When Ba₂MgSeO₆ (space group Fm-3m) is calculated with v2-sregTM, the calculated smallest direct gap is 1.149 eV.
We ran MN15 on the cadmium barium phosphide Cd₂BaP₂ (space group I4/mmm) and found that its calculated smallest direct gap is 1.887 eV. Measurements on Cd2BaP2 (P-3m1) find a band gap of 1.46 eV (powder, photoluminescence).
We ran HSE06 on ordered Mg₀.₅Zn₀.₂₅Cd₀.₂₅Te (space group Pm) ((001) plane strained biaxially by +2.4%, remaining dimensions unchanged) and found that its calculated smallest direct gap is 2.147 eV.
When Be₂CdSSe₂ (space group Cmc2₁) (same cell size and shape as Be₂ZnSSe₂) is calculated with GW (G₀W₀@r2SCAN), the calculated smallest direct gap is 4.253 eV.
When ordered Mg₀.₅Cd₀.₂₅Zn₀.₂₅O (space group I-42m) ((001) plane strained biaxially by +2.4%, remaining dimensions unchanged) is calculated with PBEsol, the calculated smallest direct gap is 1.269 eV.
When NaAlSnTeSe₃ (space group P1) (under 6 GPa) is calculated with optB86b-vdW, the calculated smallest direct gap is 1.452 eV.
When ordered Cs₀.₅K₀.₅HI₂ (space group I422) is calculated with SOGGA11-X, the calculated smallest direct gap is 6.002 eV.
When ordered Cd₀.₂Zn₀.₈Se₀.₄Te₀.₆ (space group R3m) (-1% axial strain in the [1-100] direction) is calculated with r2SCAN-L, the calculated smallest direct gap is 0.493 eV.
We ran r2SCAN-L on GaAl3P3Sb (space group Cm) (-3% uniaxial strain along [010], other dimensions held) and found that its calculated smallest direct gap is 0.399 eV.
We ran HSE06 on the potassium magnesium cadmium arsenide KMg₂Cd₂As₃ (space group R-3m) and found that its calculated smallest direct gap is 0.833 eV and its hole conductivity effective mass (directional harmonic mean) is 0.141 mₑ.
When BaAu₂SiTe₃Se (space group P1) is calculated with r2SCAN, the calculated smallest direct gap is 0.812 eV.
We ran PBEsol+D3 on the magnesium sulfide MgS (space group P4₂/mnm) (+2% isotropic strain within the (110) plane) and found that its calculated smallest direct gap is 3.019 eV.
We ran HSE06 on ordered Cs₁.₅K₀.₅AuAs₀.₅P₀.₅ (space group Pm) (-1% isotropic strain within the (001) plane) and found that its calculated smallest direct gap is 1.474 eV.
We ran HSE03 on fluorite-type SrCl₂ (space group Fm-3m) (-1.2% isotropic strain within the (111) plane) and found that its calculated smallest direct gap is 6.567 eV. In experiments on unstrained SrCl2 (Fm-3m), the band gap is 7.5 eV (Cl K and L2).
We ran GW (G₀W₀@r2SCAN) on Cd5S4Te (space group P3m1) (on the lattice of Hg5S4Te) and found that its calculated smallest direct gap is 0.577 eV. Experimentally, CdS0.8Te0.2 (alloy, wurtzite, P63mc) has an optical gap of 2.0 eV (film, direct allowed transition, optical transmission).
When 2H-ZnS (-1% isotropic strain within the (10-10) plane) is calculated with vdW-DF2, the calculated smallest direct gap is 1.631 eV. Experimentally, unstrained ZnS (2H, P63mc) has a band gap of 3.91 eV (2 K, gap at Gamma).
When Ga2AlP2As (space group Cm) is calculated with r2SCAN+rVV10, the calculated smallest direct gap is 1.802 eV.
We ran DD-RSH-CAM on the cesium gallium fluoride CsGaF₄ (space group P4/mmm) and found that its calculated smallest direct gap is 12.04 eV.
When the strontium zinc fluoride SrZn₂F₆ (space group P-31m) (-2% axial strain in the [1-100] direction) is calculated with r2SCAN, the calculated smallest direct gap is 5.555 eV.
When the rubidium strontium arsenide RbSrAs (space group P4/nmm) is calculated with LDA, the calculated smallest direct gap is 0.664 eV.
When Ba₃SSe₂ (space group Immm) is calculated with r2SCAN, the calculated smallest direct gap is 2.594 eV.
When alpha-V₂O₅ (space group Pmmn) (+1% isotropic strain within the (001) plane) is calculated with PBE0, the calculated smallest direct gap is 4.422 eV. When unstrained V2O5 (Pmmn) is measured, the smallest direct gap is 2.3 eV (powder, diffuse reflectance).
When the potassium copper sulfide KCu₃S₂ (space group P-3m1) is calculated with DSH, the calculated smallest direct gap is 3.697 eV. Measurements on KCu3S2 (C2/m) find a band gap of 1.46 eV (powder, UV-vis absorption).
When the calcium zirconium tin nitride Ca₂ZrSnN₄ (space group P2/m) (under 2 GPa) is calculated with TASK, the calculated smallest direct gap is 2.118 eV.